Computed values

Sc2InHf2N5 [R-3m] by DFT-PBE => lattice constant a 3.236 Å, lattice constant c 43.41 Å, density 7.992 g/cm³, mean distance to the nearest neighbour 2.270 Å, shortest distance from Hf to its first shell of neighbours 2.103 Å, longest distance from Hf to its first shell of neighbours 2.349 Å
Na3CaLuSe4 [P-43m] by SevenNet-l3i5 (machine-learned potential) => longitudinal speed of sound in a polycrystal 3.570 km/s, transverse speed of sound in a polycrystal 1.764 km/s, elastic Debye temperature 188.4 K
B2 NiAl by PET-MAD-S 1.6 (machine-learned potential) => volume 11.7 Å³/atom; vs measured: volume 11.96 Å³/atom (diffraction)
TaNb3O8 [P2/m] by DFT-PBEsol => energy of formation -2.62 eV/atom